Computed values

compound; symmetry; system; theory; remark; result; experiment
intermetallic TiMoRu2; #123; -; MACE-MPA-0 (machine-learned potential); -; "Hill-averaged shear modulus G_H 105.0 GPa; Young's modulus E in the Hill approximation 277.7 GPa; elastic tensor component C11 395.4 GPa; elastic tensor component C12 146.0 GPa; elastic tensor component C13 211.0 GPa; elastic tensor component C33 438.1 GPa"; -
BaSrF4; P4/nmm; -; DFT-PBEsol; -; "Hill-averaged shear modulus G_H 29.31 GPa; Young's modulus E in the Hill approximation 76.80 GPa; elastic tensor component C11 103.4 GPa; elastic tensor component C12 49.12 GPa; elastic tensor component C13 47.11 GPa; elastic tensor component C33 113.6 GPa"; -
ordered W0.25Mo0.75N; #10; -; PET-OMat-S (machine-learned potential); -; "Hill-averaged shear modulus G_H 217.5 GPa; Young's modulus E in the Hill approximation 539.8 GPa"; -
ScLaBiTiO6; #146; -; CHGNet 0.3.0 (machine-learned potential); -; "Hill-averaged shear modulus G_H 33.60 GPa; Young's modulus E in the Hill approximation 89.82 GPa; elastic tensor component C11 170.6 GPa; elastic tensor component C12 100.4 GPa; elastic tensor component C13 65.93 GPa; elastic tensor component C33 89.94 GPa"; -
ZrSiS; P4/nmm; -; DFT-PBEsol; -; "Hill-averaged shear modulus G_H 95.02 GPa; Young's modulus E in the Hill approximation 232.9 GPa; elastic tensor component C11 265.4 GPa; elastic tensor component C12 88.96 GPa; elastic tensor component C13 80.02 GPa; elastic tensor component C33 244.6 GPa"; -
fluorite-type SnO2; -; lattice parameters set to ZrO2 values; rigid-ion Morse (force field); -; "Hill-averaged shear modulus G_H 93.35 GPa; Young's modulus E in the Hill approximation 245.2 GPa; elastic tensor component C11 594.1 GPa; elastic tensor component C12 31.02 GPa; elastic tensor component C44 34.61 GPa"; unstrained SnO2 (P42/mnm): shear modulus = 101.8 GPa (single crystal, average of measured elastic constants), Young's modulus = 263 GPa (298 K)
spinel CdIn2O4; -; -; SevenNet-0+D3(BJ) (machine-learned potential); -; "Hill-averaged shear modulus G_H 38.67 GPa; Young's modulus E in the Hill approximation 105.9 GPa; elastic tensor component C11 168.4 GPa; elastic tensor component C12 117.9 GPa; elastic tensor component C44 51.46 GPa; Voigt-Reuss-Hill Poisson ratio ν_VRH 0.369"; -
intermetallic Li3Cd; #225; -; PET-OMat-S (machine-learned potential); -; "Hill-averaged shear modulus G_H 7.43 GPa; Young's modulus E in the Hill approximation 20.03 GPa; elastic tensor component C11 24.71 GPa; elastic tensor component C12 20.69 GPa; elastic tensor component C44 16.35 GPa; Voigt-Reuss-Hill Poisson ratio ν_VRH 0.348"; -
InGaNAs; #25; -; PET-OMat-S (machine-learned potential); -; "Hill-averaged shear modulus G_H 27.70 GPa; Young's modulus E in the Hill approximation 74.44 GPa; Voigt-Reuss-Hill Poisson ratio ν_VRH 0.344; empirical Vickers hardness estimate 4.182 GPa; v_L (polycrystal) 4.466 km/s; v_t (polycrystal) 2.179 km/s"; -
Pt; Fm-3m; -; CHGNet 0.3.0 (machine-learned potential); -; "Hill-averaged shear modulus G_H 27.38 GPa; Young's modulus E in the Hill approximation 79.08 GPa; elastic tensor component C11 256.3 GPa; elastic tensor component C12 226.6 GPa; elastic tensor component C44 41.19 GPa; Voigt-Reuss-Hill Poisson ratio ν_VRH 0.444"; shear modulus = 61 GPa (polycrystal, 291 K, pure, cast), Young's modulus = 172 GPa (293 K), C11 = 346.7 GPa (single crystal, 300 K), C12 = 250.7 GPa (single crystal, 300 K), C44 = 76.5 GPa (single crystal, 300 K), Poisson's ratio = 0.39 (298 K)
L12 Fe3Pd; Pm-3m; -; EAM (force field); -; "Hill-averaged shear modulus G_H 46.09 GPa; Young's modulus E in the Hill approximation 124.7 GPa; elastic tensor component C11 168.0 GPa; elastic tensor component C12 127.2 GPa; elastic tensor component C44 78.88 GPa; Voigt-Reuss-Hill Poisson ratio ν_VRH 0.352"; -
MgCdPCl; #25; -; DFT-PBE; -; "Hill-averaged shear modulus G_H 13.10 GPa; Young's modulus E in the Hill approximation 34.34 GPa; Voigt-Reuss-Hill Poisson ratio ν_VRH 0.310; v_L (polycrystal) 3.918 km/s; v_t (polycrystal) 2.055 km/s"; -
tantalum titanium iridium oxide (TaTi2IrO8); #47; -; PET-OMat-S (machine-learned potential); -; "Hill-averaged shear modulus G_H 93.64 GPa; Young's modulus E in the Hill approximation 247.3 GPa; Voigt-Reuss-Hill Poisson ratio ν_VRH 0.320; v_L (polycrystal) 6.920 km/s; v_t (polycrystal) 3.559 km/s; θ_D^el 530.8 K"; -
NbTa3; P4/mmm; -; SevenNet-0 (machine-learned potential); -; "Hill-averaged shear modulus G_H 10.56 GPa; Young's modulus E in the Hill approximation 31.11 GPa; elastic tensor component C11 203.8 GPa; elastic tensor component C12 193.3 GPa; elastic tensor component C13 176.8 GPa; elastic tensor component C33 223.7 GPa"; -
Al2NAs; #115; -; PET-OMAD-S (machine-learned potential); -; "Hill-averaged shear modulus G_H 54.40 GPa; Young's modulus E in the Hill approximation 140.7 GPa; elastic tensor component C11 188.3 GPa; elastic tensor component C12 61.47 GPa; elastic tensor component C13 88.92 GPa; elastic tensor component C33 165.8 GPa"; -
gallium phosphide (GaP); -; -; PET-MAD-S 1.6 (machine-learned potential); -; "Hill-averaged shear modulus G_H 49.11 GPa; Young's modulus E in the Hill approximation 121.7 GPa; elastic tensor component C11 122.4 GPa; elastic tensor component C12 55.63 GPa; elastic tensor component C44 63.59 GPa; Voigt-Reuss-Hill Poisson ratio ν_VRH 0.239"; shear modulus = 56 GPa (polycrystal, 298 K), Young's modulus = 142.9 GPa (zincblende, isotropic polycrystal average), C11 = 142 GPa (cubic, single crystal, 298 K), C12 = 62.53 GPa (single crystal, 300 K), C44 = 71.6 GPa (zincblende), Poisson's ratio = 0.305 (298 K)
gallium aluminum arsenide (GaAl2As3); #9; -; PET-OMAD-S (machine-learned potential); -; "Hill-averaged shear modulus G_H 36.52 GPa; Young's modulus E in the Hill approximation 92.50 GPa"; -
In6Al2N7As; Cm; -; PET-OMAD-S (machine-learned potential); -; "Hill-averaged shear modulus G_H 44.31 GPa; Young's modulus E in the Hill approximation 118.6 GPa"; -
MoAg; R-3m; -; EAM (force field); -; "Hill-averaged shear modulus G_H 38.68 GPa; Young's modulus E in the Hill approximation 105.6 GPa; elastic tensor component C11 206.2 GPa; elastic tensor component C12 112.4 GPa; elastic tensor component C13 81.84 GPa; elastic tensor component C33 211.3 GPa"; -
ScAlO3; Pm-3m; -; MACE-MPA-0 (machine-learned potential); -; "Hill-averaged shear modulus G_H 124.8 GPa; Young's modulus E in the Hill approximation 314.0 GPa; elastic tensor component C11 421.1 GPa; elastic tensor component C12 114.1 GPa; elastic tensor component C44 108.6 GPa; Voigt-Reuss-Hill Poisson ratio ν_VRH 0.258"; ScAlO3 (perovskite, Pnma): shear modulus = 140 GPa (isotropic aggregate)
titanium ruthenium iron oxide (TiRuFe2O6); #146; -; PET-OMat-S (machine-learned potential); -; "Hill-averaged shear modulus G_H 64.11 GPa; Young's modulus E in the Hill approximation 172.7 GPa; elastic tensor component C11 282.5 GPa; elastic tensor component C12 155.8 GPa; elastic tensor component C13 151.7 GPa; elastic tensor component C33 222.8 GPa"; -
lanthanum lutetium gallium oxide (LaLuGa2O6); #123; -; SevenNet-0 (machine-learned potential); -; "Hill-averaged shear modulus G_H 46.52 GPa; Young's modulus E in the Hill approximation 128.7 GPa; elastic tensor component C11 284.1 GPa; elastic tensor component C12 142.8 GPa; elastic tensor component C13 124.9 GPa; elastic tensor component C33 304.5 GPa"; -
Na; Im-3m; -; PET-OMAD-S (machine-learned potential); -; "Hill-averaged shear modulus G_H 2.15 GPa; Young's modulus E in the Hill approximation 5.93 GPa; elastic tensor component C11 8.31 GPa; elastic tensor component C12 7.85 GPa; elastic tensor component C44 6.13 GPa; Voigt-Reuss-Hill Poisson ratio ν_VRH 0.377"; shear modulus = 2.53 GPa (bcc, 298 K), Young's modulus = 6.8 GPa (bcc, 298 K), C11 = 7.3 GPa (cubic, single crystal, 298 K, adiabatic), C12 = 6.25 GPa (single crystal, 298 K), C44 = 4.3 GPa, Poisson's ratio = 0.315
MgFe2O4; Fd-3m; -; MACE-MPA-0 (machine-learned potential); not the ground state; "Hill-averaged shear modulus G_H 69.73 GPa; Young's modulus E in the Hill approximation 182.3 GPa; elastic tensor component C11 219.7 GPa; elastic tensor component C12 126.8 GPa; elastic tensor component C44 91.57 GPa"; MgFe2O4 (alloy, Fd-3m): shear modulus = 80.1 GPa (ultrasonics at 300 MPa)
gallium aluminum antimonide (GaAl2Sb3); #156; -; DFT-PBEsol; -; "Hill-averaged shear modulus G_H 29.58 GPa; Young's modulus E in the Hill approximation 74.90 GPa; elastic tensor component C11 98.05 GPa; elastic tensor component C12 33.85 GPa; elastic tensor component C13 28.19 GPa"; -
alpha-cristobalite GeO2; P41212; -; MACE-MPA-0 (machine-learned potential); -; "Hill-averaged shear modulus G_H 24.54 GPa; Young's modulus E in the Hill approximation 50.42 GPa; elastic tensor component C11 48.53 GPa; elastic tensor component C12 1.88 GPa; elastic tensor component C13 6.25 GPa; elastic tensor component C33 35.08 GPa"; "GeO2 (amorphous): shear modulus = 18.7 GPa (glass, listed for glass transition range); GeO2 (amorphous, vitreous): Young's modulus = 43.3 GPa (298 K)"
SrRuPt; Imma; -; SevenNet-0 (machine-learned potential); -; "Hill-averaged shear modulus G_H 40.96 GPa; Young's modulus E in the Hill approximation 111.5 GPa"; -
intermetallic MnCoPd3Cu3; #115; -; SevenNet-l3i5 (machine-learned potential); -; "Hill-averaged shear modulus G_H 44.78 GPa; Young's modulus E in the Hill approximation 121.8 GPa; elastic tensor component C11 180.0 GPa; elastic tensor component C12 127.1 GPa; elastic tensor component C13 127.2 GPa; elastic tensor component C33 186.4 GPa"; -
Sn2CGe; #186; -; PET-OMat-S (machine-learned potential); -; "Hill-averaged shear modulus G_H 27.58 GPa; Young's modulus E in the Hill approximation 72.13 GPa; elastic tensor component C11 93.07 GPa; elastic tensor component C12 42.10 GPa; elastic tensor component C13 43.28 GPa; elastic tensor component C33 123.2 GPa"; -
CdZn2In2O6; R3m; -; SevenNet-l3i5 (machine-learned potential); -; "Hill-averaged shear modulus G_H 36.38 GPa; Young's modulus E in the Hill approximation 99.54 GPa; elastic tensor component C11 186.4 GPa; elastic tensor component C12 121.9 GPa; elastic tensor component C13 82.97 GPa; elastic tensor component C33 187.4 GPa"; -
SnGe; P3m1; -; PET-OMAD-S (machine-learned potential); -; "Hill-averaged shear modulus G_H 22.89 GPa; Young's modulus E in the Hill approximation 59.36 GPa; elastic tensor component C11 79.91 GPa; elastic tensor component C12 33.99 GPa; elastic tensor component C13 29.44 GPa; elastic tensor component C33 93.45 GPa"; -
ordered Cs3P0.5As0.5; #187; -; PET-OMat-S (machine-learned potential); -; "Hill-averaged shear modulus G_H 3.46 GPa; Young's modulus E in the Hill approximation 9.17 GPa; elastic tensor component C11 12.62 GPa; elastic tensor component C12 8.44 GPa; elastic tensor component C13 3.76 GPa; elastic tensor component C33 22.84 GPa"; -